First-principles data

SrAgAsO4 (Cmcm)
functional: MACE-MPA-0+D3(BJ) (machine-learned potential)
lowest zone-centre optic mode frequency (negative when imaginary): 30.45 cm⁻¹

Li2O (Fm-3m), +0.5% uniaxial strain along [001]
functional: WC
average volume per atom: 8 Å^3/atom
experiment: unstrained Li2O (Fm-3m): volume = 8.18 Å³/atom (diffraction)

InGdPtGe2 (I-4m2)
functional: DFT (PBEsol)
E_form: -0.5 eV per atom

monoclinic Zn3SO2 (No. 6)
functional: MACE-MPA-0 (machine-learned potential)
highest phonon frequency at q = 0 for the cell used in the calculation: 466.7 cm⁻¹
enthalpy of mixing ΔH_mix from the R3m end members ZnO and ZnS: 84.72 meV atom⁻¹

trigonal BaAl2Si2 (No. 164)
functional: DFT (LDA)
average volume per atom: 23 Å^3/atom
experiment: BaAl2Si2 (Pnma): volume = 23.17 Å³/atom (90 K, diffraction)

cubic SrTiF6 (No. 225)
functional: DFT (r2SCAN)
E_form: -3.9 eV per atom

LaCoPoO6 (P312)
functional: hybrid DFT (HSE06)
calculated band-gap energy: 3.2 eV

tetragonal MoCu3Zn2 (No. 123)
functional: PET-OMat-S (machine-learned potential)
E_form: 0.0 eV per atom

monoclinic KGeH3 (No. 11)
functional: RS-DDH
calculated band-gap energy: 4.0 eV

monoclinic NaIn2I2Cl (No. 15)
functional: DFT (PBEsol)
direction-averaged hole mass mh (harmonic mean): 0.527 mₑ
Voigt–Reuss–Hill shear modulus: 7.42 GPa
aggregate Young's modulus Y (VRH): 19.66 GPa
highest phonon frequency at q = 0 for the cell used in the calculation: 203.3 cm⁻¹
Voigt-Reuss-Hill Poisson ratio ν_VRH: 0.324
vL (polycrystal): 2.466 km s⁻¹

orthorhombic Al4NP2As (No. 25), uniaxially strained by +0.5% along [001]
functional: DFT (PBEsol)
lowest zone-centre optic mode frequency (negative when imaginary): 87.95 cm⁻¹

tetragonal PbSe2 (No. 140)
functional: hybrid DFT (HSE06)
remark: without LO-TO splitting
highest-frequency Γ mode without LO–TO splitting: 281 cm⁻¹